wurtzite GaN in P63mc, -0.75% biaxial strain in the (0001) plane; GFN1-xTB (tight binding); average volume per atom 13 Å3/atom; vs experiment: unstrained GaN (P63mc): volume 11.52 Å³/atom (diffraction)
Zr2CN in R-3m; PET-OMat-S (machine-learned potential); average volume per atom 13 Å3/atom
beta-LiAl in Fd-3m; DFT-PBE; average volume per atom 16 Å3/atom
hcp Ag; WC; average volume per atom 17 Å3/atom; vs experiment: volume 17.81 Å³/atom (diffraction)
IrRhAl2 in P4/mmm; RPBE; average volume per atom 14 Å3/atom
α-Al, (001) in-plane biaxial strain of +1.5%; EAM (force field); average volume per atom 17 Å3/atom; vs experiment: unstrained Al (Fm-3m): volume 16.41 Å³/atom (diffraction)
VMoCSi in P3m1; DFT-r2SCAN; average volume per atom 12 Å3/atom
FeSi-type ReSi; PET-OMAD-S (machine-learned potential); average volume per atom 13 Å3/atom; vs experiment: volume 13.61 Å³/atom (diffraction)